First-principles data

compound & system & method & computed smallest direct gap [eV] & lab value \\
\hline
alpha-germanium(II) sulfide & two-dimensional crystal, 3 layers & HSE06@PBE & 2.000 & bulk GeS (Pnma): smallest direct gap = 1.6 eV (single crystal, room-temperature absorption) \\